First-principles data

barium silver oxide BaAg₂O₂ (I4₁/amd, tetragonal), +1% biaxial strain in (110), no Poisson relaxation by PET-OMat-S (machine-learned potential) → E(ε) − E(0) 1.906 meV atom⁻¹, direction-averaged in-plane stress σip (positive for tension) 1.541 GPa
HfZrSi2O8 (I-4m2) by PBE0@PBE → computed electronic band gap 7.58 eV
Rh (Fm-3m) by DFT-PBE → average volume per atom 14.1 Å³ per atom [experiment: volume = 13.75 Å³/atom (diffraction)]
ilmenite-type MnSnO3 (R-3), -3% biaxial strain in the (0001) plane by hybrid DFT (HSE06) → net spin moment 0.00 μB/atom
sodium manganese thallium fluoride NaMn₂TlF₇ (Imm2, orthorhombic) by PBE+U → a 7.584 Å, lattice parameter b 11.06 Å, c 7.952 Å
intermetallic RhPd (R3̄m, rhombohedral), +2.25% biaxial strain in (0001), no Poisson relaxation by DFT-PBEsol (remark: doubtful) → E(ε) − E(0) 23.12 meV atom⁻¹
KTaO₂S (P4mm, tetragonal) by PET-OMat-S (machine-learned potential) → average volume per atom 18.9 Å³ per atom
potassium sodium vanadium fluoride KNaVF₆ (F4̄3m, cubic), +2% biaxial strain in (001), no Poisson relaxation by DFT-PBEsol → net spin moment 0.11 μB/atom
Zr₂CoAsP (P6₃/mmc, hexagonal) by DFT-PBE → computed Eg sampled on the k-grid (possibly larger than the full-zone gap, set to 0 when less than 0.1 eV) 0.00 eV
rutile HfO₂, under 9 GPa pressure by vdW-DF-cx (remark: doubtful: it includes the strain energy of another functional's geometry) → H − H_fluorite 112.4 meV atom⁻¹
C14 Laves phase TiFe2 (P63/mmc), +2% uniaxial strain along [11-20] by MACE-MPA-0 (machine-learned potential) → average volume per atom 13.0 Å³ per atom [experiment: unstrained TiFe2 (P63/mmc): volume = 12.89 Å³/atom (diffraction)]
zirconium tungsten boride ZrWB₄ (P6̄m2, hexagonal), [11̄00], [0001] shear strain component = +3.6% by DFT-PBE → density of states N(E) averaged over approximately EF ± 0.4 eV 0.192 states/eV per atom, E(ε) − E(0) 7.893 meV atom⁻¹, shear stress σs 6.796 GPa
Ge₇Si₃ (R3m, rhombohedral), under 2 GPa pressure by DFT-PBE → average volume per atom 22.1 Å³ per atom
CdZnSSe (P3m1, trigonal), uniaxial [0001] strain of -2.4% by PET-OMat-S (machine-learned potential) → min. optical phonon freq. at Γ (imag. as negative) 45.24 cm⁻¹
Ni3AgIn6 (P3m1), -3.6% biaxial strain in the (11-20) plane by DFT-PBEsol → average volume per atom 17.6 Å³ per atom
niobium arsenide NbAs (I4₁md, tetragonal) by PET-OMat-S (machine-learned potential) → second-order elastic constant C44 92.92 GPa, ν (Hill average) 0.272, polycrystalline longitudinal sound velocity 5.950 km/s, transverse sound velocity vt of the polycrystalline aggregate 3.328 km/s, Debye temperature from elastic constants 421.9 K [experiment: Debye temperature = 450 K (Weyl semimetal phase, single crystal, calorimetric, thermal relaxation calorimetry)]
tantalum arsenide TaAs (Fm3̄m, cubic) by DFT-PBEsol → theoretical density 12.00 g/cc, average nearest-neighbor distance ⟨dNN⟩ 2.606 Å, a 5.213 Å, minimum distance from Ta to any other atom 2.606 Å
H₄NBr phase IV by revPBE → computed Eg^dir 4.129 eV
B2 MgSc, Pmma before structural optimization by DFT-PBEsol → average volume per atom 22.6 Å³ per atom
tungsten germanide W₅Ge₃ (I4/mcm, tetragonal) by DFT (LDA) (remark: doubtful: it includes the strain energy of another functional's geometry) → heat of formation 0.13 eV atom⁻¹
Sn2GeC (P-4m2) by SevenNet-0 (machine-learned potential) (remark: doubtful: it relaxed to a cell whose proportions differ from the given one's by over 8%) → Hill-averaged shear modulus GH 19.48 GPa, Young's modulus E in the Hill approximation 53.16 GPa, second-order elastic constant C11 92.53 GPa, second-order elastic constant C12 47.97 GPa, second-order elastic constant C13 54.27 GPa, second-order elastic constant C33 89.98 GPa
AgNa4Cl5 (Immm) by DFT-PBEsol → average volume per atom 21.5 Å³ per atom
Ga₄SbAs₃ (P4̄3m, cubic) by PET-MAD-S 1.6 (machine-learned potential) → heat of formation -0.37 eV atom⁻¹
Cr₂OSI₂ (Pmm2, orthorhombic) by DFT-PBEsol → highest spin magnetic moment among all atomic sites 3.357 μB
BiSbSe₃ (Pnma, orthorhombic) by r2SCAN+rVV10 (remark: doubtful: it includes the strain energy of another functional's geometry) → heat of formation -0.35 eV atom⁻¹
rock salt TaC (Fm3̄m, cubic), ε_biax = -1.6% in the (001) plane by DFT-PBE → average volume per atom 10.9 Å³ per atom [experiment: unstrained TaC (Fm-3m): volume = 11.04 Å³/atom (diffraction)]
CaAgVF6 (P-31c) by PBE+U → average volume per atom 15.0 Å³ per atom
InScO3 (P63/mmc), on the lattice of InGaO3 by DFT-PBEsol (remark: without LO-TO splitting) → highest phonon wavenumber at q = 0 (without LO–TO splitting) 738 cm⁻¹
TiO (P42/mmc), at 10 GPa by DFT (LDA) → average volume per atom 11.2 Å³ per atom [experiment: TiO (Fm-3m) at ambient pressure: volume = 9.89 Å³/atom (diffraction)]
intermetallic AuCuSn₂ (P3̄m1, trigonal) by DFT (LDA) → density of states N(E) averaged over approximately EF ± 0.2 eV 0.335 states/eV per atom, average vF 11.18 10⁵ m/s
tungsten sulfide WS₂ (P6₃/mmc, hexagonal), under 1 GPa pressure by PBE+D3(BJ) → average volume per atom 17.1 Å³ per atom [experiment: WS2 (P63/mmc) at ambient pressure: volume = 17.68 Å³/atom (diffraction)]
AuNi3 (Pm-3m) by EAM (force field) → bulk elastic modulus 146 GPa